| compound | space group | system | method | remark | result | measured |
|---|---|---|---|---|---|---|
| Mn2PCl | R-3m | - | PBE | - | hole effective mass m$_h$* harmonically averaged over directions 0.796 m0; maximum local spin moment 3.677 μ_B | - |
| zincblende ZnSe | F$\bar{4}$3m, cubic | +2% equibiaxial strain in (111) | WC | doubtful | avg. in-plane stress (+ = tension) 2.422 GPa | - |
| CaF2-type CoSi$_2$ | - | - | GFN1-xTB (tight binding) | - | volume per atom 13.7 A^3/atom | volume = 12.87 Å³/atom (diffraction) |
| GeSb$_2$Se$_4$ | I$\bar{4}$m2, tetragonal | at a pressure of 0.5 GPa | LDA | - | volume per atom 24.7 A^3/atom | - |